mBEEF gives Y2AlGaW2O12 (space group P-3, #147) (remark: doubtful: it includes the strain energy of another functional's geometry) a formation energy per atom of -2.77 eV/atom. PBEsol gives MgPbP2O8 (space group C2/m, #12) a polycrystalline transverse sound velocity of 3.231 km/s and a Θ_D (elastic) of 464.8 K. r2SCAN predicts that stannite Cu2HgSnSe4 has a cell volume per atom of 24.7 Å3/atom. In experiments on Cu2HgSnSe4 (I-42m), the volume is 24.25 Å³/atom (diffraction). PBEsol predicts that V2PdAsS4 (space group P-3m1, #164) has a cell volume per atom of 16.0 Å3/atom. PBEsol gives MgSc2O4 (space group Imma, #74) a m_e* of 0.99 m_0. EV93 gives Ba3TiSe5 (space group I4/mcm) a harmonic mean of the directional hole effective masses of 0.588 m_0. r2SCAN predicts that Y2CuZnAs2O2 (space group P-4m2, #115) (+0.8% biaxial strain in the (110) plane) has a (110) out-of-plane strain of -0.522 %. r2SCAN predicts that ordered Ge0.3Si0.7 (space group Imm2, #44) (remark: without LO-TO splitting) has a maximum zone-center phonon frequency (no LO-TO splitting) of 502 cm-1. As measured, Ge0.3Si0.7 (alloy, Fd-3m) has a highest zone-centre phonon of 499 cm⁻¹ (film, Raman). PET-OMAD-S (machine-learned potential) predicts that RhZnSn (space group F-43m, #216) has a polycrystalline shear modulus in the Voigt-Reuss-Hill approximation of 18.76 GPa, an E_VRH of 53.27 GPa, a c11 of 132.4 GPa, a c12 of 99.42 GPa, a c44 of 20.47 GPa and a Poisson's ratio (Voigt–Reuss–Hill average) of 0.420. PBEsol predicts that AlPdGa (space group P-6m2, #187) has a D_calc of 7.399 g/cm³, an avg. NN distance r_NN of 2.602 Å, a unit-cell parameter a of 4.335 Å, a cell length c of 2.801 Å and an average Al-site bond length (14 nearest neighbors) of 2.858 Å. TPSS predicts that Nb3VW2 (space group P3m1, #156) has a near-Fermi-level density of states (DOS, window half-width ≈ 0.4 eV) of 1.032 states/eV per atom. PBEsol predicts that Cu5Ge (space group C2/m) has a formation energy per atom of -0.02 eV/atom. PBEsol gives MgCdV2O7 (space group C2, #5) a bulk elastic modulus of 95 GPa. PBEsol gives Ti2Pt2GeSi (space group R3m, #160) a bulk elastic modulus of 173 GPa. TASK predicts that HgZn2SeTe2 (space group P3m1) has a harmonic mean of the directional hole effective masses of 0.223 m_0. PBEsol predicts that Ti2Ru3RhAl2 (space group I-4m2, #119) has a lowest Γ-point phonon frequency excluding acoustic modes (imaginary reported as negative) of 156.8 cm-1, a phonon resistivity ρ_ph perpendicular to c at T = 300 K of 20.06 μΩ-cm, a phonon resistivity ρ_ph parallel to c at T = 300 K of 13.48 μΩ-cm, a dimensionless electron–phonon coupling λ_el-ph of 0.234 and an electron MFP at 300 K of 9.079 nm. PET-OMat-S (machine-learned potential) gives GaInSSe (space group R3m, #160) a formation energy per atom of -0.38 eV/atom. r2SCAN+SOC gives Ta4Nb4MnFe (space group Cmmm) (+2.4% uniaxial strain along [010]) (remark: doubtful) a strain energy of 6.979 meV per atom. r2SCAN gives AuIn2Sn2Sb (space group R-3m, #166) a cell volume per atom of 25.7 Å3/atom. PBEsol gives Y2RhCdAl4 (space group Amm2) a cell volume per atom of 19.1 Å3/atom. MACE-MPA-0 (machine-learned potential) predicts that Ta3Ga (space group Pm-3n, #223) has a lowest Γ-point phonon frequency excluding acoustic modes (imaginary reported as negative) of 26.58 cm-1. PET-OMat-S (machine-learned potential) gives ScNiF6 (space group R-3, #148) (at 1.5 GPa) (remark: without LO-TO splitting) a maximum zone-center phonon frequency (no LO-TO splitting) of 619 cm-1. PBEsol gives K3InI4 (space group I4/mmm, #139) (+3% uniaxial strain along [100]) a cell volume per atom of 43.1 Å3/atom. r2SCAN predicts that BaCaF2 (space group R-3m) has a cell volume per atom of 26.3 Å3/atom. HSE06 predicts that CsRb2BiF6 (space group R3, #146) has a computed minimum direct energy gap of 6.237 eV. r2SCAN predicts that ordered Ge0.5Si4.5C (space group Pmm2, #25) (+1.6% uniaxial strain along [100]) has a near-Fermi-level density of states (DOS, window half-width ≈ 0.4 eV) of 0.040 states/eV per atom, a strain energy of 2.417 meV per atom and a σ (uniaxial, tension positive) of 2.973 GPa. HSE06 predicts that TaRu3RhAl3 (space group Amm2, #38) has a near-Fermi-level density of states (DOS, window half-width ≈ 0.2 eV) of 0.254 states/eV per atom. HSE06+D3(BJ) gives SiS (space group Cmc21, #36) (+2% biaxial strain in the (010) plane) a strain energy of 7.090 meV per atom and a direction-averaged in-plane stress σ_ip (positive for tension) of 2.601 GPa. HSE06 predicts that BaAg2S2 (space group I41/amd, #141) has a computed bandgap energy of 3.16 eV. HSE06 gives Co3InAl2 (space group P4/mmm, #123) a c33 of 285.0 GPa, a c44 of 124.1 GPa, a Poisson's ratio (Voigt–Reuss–Hill average) of 0.237, a polycrystalline P-wave velocity of 6.557 km/s, a polycrystalline transverse sound velocity of 3.849 km/s and a Θ_D (elastic) of 550.5 K. SevenNet-0 (machine-learned potential) predicts that HfPtAl (space group P63/mmc, #194) (on the lattice of TiPtAl) has a lowest Γ-point phonon frequency excluding acoustic modes (imaginary reported as negative) of 61.30 cm-1. r2SCAN-L gives TiP (space group R3m, #160) a near-Fermi-level density of states (DOS, window half-width ≈ 0.2 eV) of 0.384 states/eV per atom and an average Fermi velocity of 2.541 10⁵ m/s.